Calculated properties

According to rSCAN, a silicon-on-gallium substitution in ordered Ga₀.₂₅Sc₀.₇₅N (Pmm2) (1 of 4 replaced) (remark: doubtful: it includes the strain energy of another functional's geometry) has a substitution energy E_sub of -0.25 eV.

According to revPBE, a (11-20)-oriented ordered Si₀.₅Ge₀.₂₅Sn₀.₂₅ surface (R3m) (H-capped slab of thickness 8.2 Å) has an electron affinity χ of 3.38 eV.

At the HSE level, GeSSe (P3m1) shows a theoretical E_g of 0.73 eV.

According to GGA-PBE, a neutral niobium vacancy in NbSi₂ (P3₂12) (27-atom simulation cell, Nb-rich chemical potentials) (remark: doubtful: it includes the strain energy of another functional's geometry) has a formation energy of 3.78 eV.

At the r²SCAN level, SrPt2 (Fd-3m) shows an average volume per atom of 20.0 Å³/atom.

At the HSE level, an indium-on-tin substitution (site 2 of 4) in ordered Sn₀.₅Ge₀.₅ (P3m1) (+1% equibiaxial strain parallel to (0001), In doping level 6.25%) (remark: doubtful) shows a total magnetic moment per cell of 0.500 Bohr magnetons and a maximum local spin moment of 0.081 Bohr magnetons.

At the GGA-PBEsol level, the (010) surface of AlNbO4 (Cmmm) (9.7 Å film) shows an ionization potential of 7.06 eV.

According to GGA-PBE, a (100)-oriented V₃B₂ surface (P4/mbm) (11.5 Å thick) has a ⟨d_NN⟩ of 2.047 Å, an extent of the slab's atomic coordinates along the surface normal of 10.33 Å and a min. internuclear distance of 1.726 Å.

At the r²SCAN level, Sr₃ZrTiRuO₉ (P3m1) shows a N(E) within ~0.4 eV of E_F of 0.161 states/eV per atom, a DOS spin polarization near E_F of -99.16 % and a maximum local spin moment of 1.113 Bohr magnetons.

At the LDA level, a neutral gallium vacancy in Cu₂Ga₂SSe₃ (C2) (32-atom supercell, referenced to the pure elements) (remark: doubtful: it includes the strain energy of another functional's geometry) shows a formation energy of 2.97 eV.

At the rev-vdW-DF2 level, a two-dimensional structure of ordered PdTe₀.₅Se₁.₅ (P2₁) (1 ML) shows a theoretical E_g of 1.27 eV.

According to optB88-vdW, a (110)-oriented TeSe surface (P4/mmm) (17.2 Å thick) has a surface formation energy of 0.33 J m-2.

At the LDA level, a (11-20)-oriented CoAg surface (P-6m2) (8.1 Å thick) shows a WF of 4.53 eV.

According to r2SCAN+D3(BJ), a neutral Li interstitial in VS2O8 (R3) (33-atom cell, from the pure elements) (remark: doubtful: it includes the strain energy of another functional's geometry) has a formation energy of -5.82 eV.

At the GGA-PBE level, Ge₅C₃ (P-43m) shows a heat of formation of 0.60 eV per atom.

At the HSE level, a (010)-oriented SnHfS₃ surface (Pnma) (7.4 Å thick) shows a theoretical E_g of 2.23 eV.

At the PET-OMat-S (machine-learned potential) level, CoPtNi (P3m1) (remark: without LO-TO splitting) shows a highest Γ-point phonon frequency of 274 cm^-1.

At the GGA-PBEsol level, a two-dimensional structure of ordered WTe₀.₇₅S₁.₂₅ shows a N(E) within ~0.4 eV of E_F of 0.236 states/eV per atom and an enthalpy of mixing from the two-dimensional end members WTe₂ and WS₂ of the same structure type of -47.39 meV atom⁻¹.

According to GGA-PBEsol, a neutral Mg-on-Ge antisite in Mg2GeSiO6 (R3) (40-atom cell, from the pure elements) has a formation energy of 2.72 eV.

According to PET-OMAD-S (machine-learned potential), gamma-TiAl has a heat of formation of -0.41 eV per atom. When TiAl (P4/mmm) is measured, the formation enthalpy is -72.7 kJ/mol.

According to GGA-PBEsol, a neutral magnesium vacancy in MgAlB₄ (Immm) (24-atom supercell, referenced to the pure elements) has a formation energy of 2.18 eV.

According to LDA, a neutral Si vacancy in ZrBeSi (P63/mmc) (24-atom cell, from the pure elements) (remark: doubtful) has a formation energy of 3.84 eV.

According to GGA-PBEsol, KNaIn2Te4 (I422) has an average volume per atom of 31.7 Å³/atom.

According to GGA-PBE, a (11-20)-oriented MoRu surface (P-6m2) (5.5 Å thick) has a ⟨d_NN⟩ of 2.592 Å, an extent of the slab's atomic coordinates along the surface normal of 3.792 Å and a min. internuclear distance of 2.585 Å.

According to MS2, wurtzite CdSe (remark: doubtful: it includes the strain energy of another functional's geometry) has a heat of formation of -0.57 eV per atom. In the lab, it shows a formation enthalpy of -147.1 kJ/mol, or -0.7623 eV/atom (α, 298.15 K, third-law evaluation, Knudsen effusion vapour pressure).

According to SCAN, a (10-10)-oriented wurtzite AlN surface (P6₃mc) (10.8 Å thick) has a theoretical E_g of 3.08 eV. Experiment gives bulk AlN (2H, P63mc) a band gap of 6.2 eV (direct).

At the MACE-MPA-0 (machine-learned potential) level, a germanium-on-silicon substitution (site 1 of 2) in HfZrSi₂O₈ (I-4m2) (1 of 6 replaced) shows a substitution energy E_sub of 3.76 eV.

According to MACE-MPA-0 (machine-learned potential), LaTeO (Cmce) has a Debye temperature derived from elastic moduli of 213.9 K.

At the r²SCAN level, Ge substituting for Ga (next to 1 In and 3 Se) in InGa3Se2S2 (P3m1) (16.7% Ge) shows a theoretical energy of the lowest unoccupied state relative to the highest occupied state of 0.000 eV.

According to SevenNet-0 (machine-learned potential), Cs₃P₂BrCl₈ (C2/m) has an average volume per atom of 36.7 Å³/atom.

According to GGA-PBEsol, tetragonal rutile VO₂ has a N(E) within ~0.2 eV of E_F of 0.506 states/eV per atom, a DOS spin polarization near E_F of 83.20 % and a maximum local spin moment of 0.802 Bohr magnetons.

At the MACE-MPA-0 (machine-learned potential) level, CsPbBrCl₂ (P4/mmm) shows a bulk modulus B of 21 GPa.